First-principles data

When Ag8Tl intermetallic [I4/mmm] is calculated with GGA-PBEsol, the softest optical mode frequency at q = 0 (negative if unstable) is 71.38 cm⁻¹.
We ran HSE06+D3 on C18H4F4N4S4 [P-1] (under 2 GPa) and found that its unit cell dimension a is 4.168 Å, its cell length b is 6.341 Å, its unit cell dimension c is 14.84 Å, its D_calc is 2.108 g/cm³, its mean nearest-neighbour (NN) spacing is 1.316 Å and its shortest H–neighbor distance in the first coordination shell is 1.078 Å. In the lab, C18H4F4N4S4 (P-1) shows a = 3.855, b = 6.64, c = 16.61 Å (single crystal, single-crystal X-ray diffraction, on the paper's own axes).
We ran GGA-PBEsol on U2RhTl8 intermetallic [P4/mmm] and found that its D_calc is 12.99 g/cm³, its mean nearest-neighbour (NN) spacing is 2.922 Å, its unit cell dimension a is 5.498 Å, its unit cell dimension c is 9.361 Å and its average distance from the Tl site to the atoms in its nearest-neighbour shell is 3.183 Å.
When C26H8Cl2F14N2O4 [P-1] is calculated with HSE06+D3(BJ), the effective mass of electrons is 2.85 m₀.
When Y2IrPd3 intermetallic [R-3m] is calculated with r²SCAN, the cell volume per atom is 18 Å³ per atom.
We ran PBEsol+DMFT on VMoNi4 [Pmmn] and found that its highest long-lived on-site d-electron moment in the paramagnetic (PM) phase is 0.172 Bohr magnetons, its maximum instantaneous local moment of a d shell is 1.878 Bohr magnetons and its m*/m_band is 1.365.
We ran PBEsol+SOC on U2Pd2Sn intermetallic [P4/mbm] and found that its electronic density of states near the Fermi level (within about 0.2 eV) is 2.540 states/eV per atom, its max. atomic spin moment m_s is 1.589 Bohr magnetons and its maximum on-site orbital magnetic moment (absolute value) is 2.310 Bohr magnetons. In the lab, it shows an ordered moment of 1.89 μB (for U).
We ran PBEsol+D3 on Mg2In2O5 (magnesium indium oxide) [P6_3/mmc] and found that its effective mass of electrons is 0.24 m₀.